I substituting for S in TaSnSSe3 in P3m1 (1 in 4) was studied in PET-OMAD-S (machine-learned potential) (remark: doubtful: it includes the strain energy of another functional's geometry), where its energy of substitution equals -0.02 eV.

Within PBEsol+U, Sn substituting for Al in CaAl2B2O7 in R32 (1 in 8) is found to have a net magnetic moment of the simulation cell (spin only) of 1 Bohr magnetons and a maximum site-projected spin moment of 0.361 Bohr magnetons.

A Se dopant on an O site (next to 2 Mo) in La2Mo2O7 in I4_1/amd (1 in 28) was studied in r2SCAN, where its unit-cell parameter a equals 7.539 Å, its c lattice constant equals 10.85 Å, its ⟨dNN⟩ (dopant site, 2-fold coordination) equals 2.443 Å and its change in cell volume per atom equals 3.710 %.

Within r2SCAN, Ba3MgGe2 in Ibam is found to have a unit-cell parameter a of 7.838 Å, a b-axis length of 15.39 Å, a c lattice constant of 7.003 Å, a density ρ of 4.572 g/cm^3, a nearest-neighbor distance averaged over all atoms of 3.107 Å and a shortest interatomic distance of 2.910 Å.

Within r2SCAN+rVV10, a neutral N interstitial in ScHf4In5 in P4/mmm (40-atom cell, from the pure elements) (remark: doubtful: it includes the strain energy of another functional's geometry) is found to have an E_form of -1.30 eV.

Within r2SCAN, Hf2NiCu3Al2 in P3m1 is found to have a unit-cell parameter a of 4.153 Å, a c lattice constant of 7.906 Å, a density ρ of 9.284 g/cm^3, a nearest-neighbor distance averaged over all atoms of 2.518 Å and a shortest interatomic distance of 2.465 Å.

Within r2SCAN, the (110) face of CsCl-type GdCu (14.6 Å film) is found to have a magnetization M of 3.74 μB/atom.

Fr2NaTlCl6 in Fm-3m was studied in r2SCAN, where its computed widest DOS gap near the Fermi level EF equals 3.156 eV and its computed energy gap between occupied and unoccupied states equals 2.290 eV.

Within PET-OMat-S (machine-learned potential), Fe2As2SbP in C2/m is found to have a bulk modulus K of 125 GPa.

Sc2ZrIr9 in P4/mmm was studied in r2SCAN+SOC, where its average DOS within approximately ±0.4 eV of the Fermi level equals 0.858 states/eV per atom.

Within HISS, a (10-10) film of Hf6CuTe2 (about 13 Å thick (on the ordered crystal's own axes)) (remark: doubtful: this k-mesh is coarse for a metal) is found to have an electron work function of 3.72 eV.

Within MS0, a W dopant on a vanadium site (9-fold site) in MgV4O10 in Amm2 (1 in 12) (remark: doubtful: the average over energy may be far from the value at the Fermi level itself, and can even change the other way) is found to have an average DOS within approximately ±0.4 eV of the Fermi level of 0.086 states/eV per atom and a spin polarisation in the vicinity of the Fermi level of 58.11 %.

CaGe3 in I4/mmm was studied in r2SCAN+rVV10 (remark: doubtful), where its average DOS within approximately ±0.4 eV of the Fermi level equals 0.379 states/eV per atom.

Al6B2N2AsP5 in P1 was studied in HSE06, where its computed VBM–CBM gap equals 0.90 eV.

Sn2SiGe3 in I-4m2 was studied in PBEsol, where its E_f equals 0.06 eV/atom.

Within PBEsol, Ga5AlP5Sb in Pmm2 is found to have a shear modulus (VRH average) of 46.27 GPa, a polycrystalline Young's modulus (Hill) of 115.9 GPa, a polycrystalline Poisson's ratio ν (Hill average) of 0.252 and a hardness (Vickers, empirical estimate) of 6.987 GPa.

Within r2SCAN+rVV10, a neutral Mg monovacancy (4-fold site) in Mg5Ga4Al4 in P-1 (26-atom cell, from the pure elements) is found to have an E_form of 1.31 eV.

Within PBEsol, a neutral La monovacancy in LaYPd2 in P4/mmm (32-atom cell) is found to have an average DOS within approximately ±0.4 eV of the Fermi level of 0.688 states/eV per atom.

Ir2Sn in Pnma was studied in HSE06, where its average DOS within approximately ±0.4 eV of the Fermi level equals 0.339 states/eV per atom.

The (100) face of PdCuIn4 in I422 (6.6 Å film) was studied in r2SCAN+SOC (remark: doubtful: it includes the strain energy of another functional's geometry), where its specific surface energy equals 0.74 J m⁻².

The (110) face of Sr2Ta2O7 (strontium pyrotantalate) in C2/m (11.2 Å film) was studied in vdW-DF3-opt1, where its ionisation energy equals 6.18 eV.

The (101) face of Pb2SSe in I4_1/amd (10.7 Å film) was studied in HSEsol, where its computed VBM–CBM gap equals 1.53 eV. Measurements on bulk PbS0.5Se0.5 (alloy, Fm-3m) find a band gap of 0.33 eV (300 K).

A neutral In interstitial in CoNi2InSb in P-6m2 (30-atom cell) was studied in r2SCAN (remark: doubtful: a missing or small moment may come from starting with too little spin, or none), where its average DOS within approximately ±0.4 eV of the Fermi level equals 0.749 states/eV per atom.

Within PBEsol, the (100) face of MnFeAl2 in I-4m2 (3.6 Å film) is found to have an electron work function of 3.67 eV.

A neutral In monovacancy (site 1 of 4) in IrIn5 in Pmma (24-atom cell) was studied in PBEsol, where its average DOS within approximately ±0.4 eV of the Fermi level equals 0.442 states/eV per atom.

A neutral Cd monovacancy (site 4 of 5) in Cd5ZnTe6 in Pm (24-atom cell, from the pure elements) was studied in PBEsol, where its E_form equals 2.41 eV.

Sc3Ir2Sn in P4/mmm was studied in r2SCAN, where its E_f equals -0.96 eV/atom.

Within PBEsol, a Cl dopant on a S site (site 1 of 2) in Cd2SSe in P-1 (1 in 9) is found to have a unit-cell parameter a of 3.904 Å, a b-axis length of 7.822 Å, a c lattice constant of 8.753 Å, a ⟨dNN⟩ (dopant site, 6-fold coordination) of 2.868 Å and a change in cell volume per atom of 0.654 %.

A P dopant on a Se site (site 2 of 8) in Pt5Se8Te2 in P3m1 (1 in 32) was studied in r2SCAN, where its average DOS within approximately ±0.4 eV of the Fermi level equals 0.265 states/eV per atom.

Zr5In3 in Fmmm was studied in PET-OMAD-S (machine-learned potential) (remark: doubtful: it relaxed to a cell whose proportions differ from the given one's by over 8%), where its bulk modulus K equals 90 GPa.

Within SevenNet-l3i5 (machine-learned potential), the (001) surface of Ni2GeSi in P21/m (17.0 Å film) is found to have a specific surface energy of 0.99 J m⁻².

The (100) face of NbRh in Pmma (13.6 Å film) was studied in PET-MAD-S 1.6 (machine-learned potential), where its specific surface energy equals 2.24 J m⁻².